Calculated properties

Compound; Space group; Case; Functional; Result; lab value
LaAu; Cmcm; -; PBEsol; "DOS within ~0.2 eV of EF 0.725 states/eV per atom; mean Fermi velocity ⟨vF⟩ 4.359 10⁵ m/s"; -
Ba2BiSbO6; R-3; -1.6% biaxial strain in the (10-10) plane; MACE-MPA-0 (machine-learned potential); mean atomic volume 16.0 Å³/atom; unstrained Ba2BiSbO6 (R-3): volume 15.66 Å³/atom (diffraction)
InAl2Sb3; P3m1; at 1.5 GPa; LDA; effective mass of electrons 0.05 m_0; -
V₂CuO₆; P-1, no. 2; -; PBEsol; net magnetic moment μ 0.11 Bohr magnetons per atom; -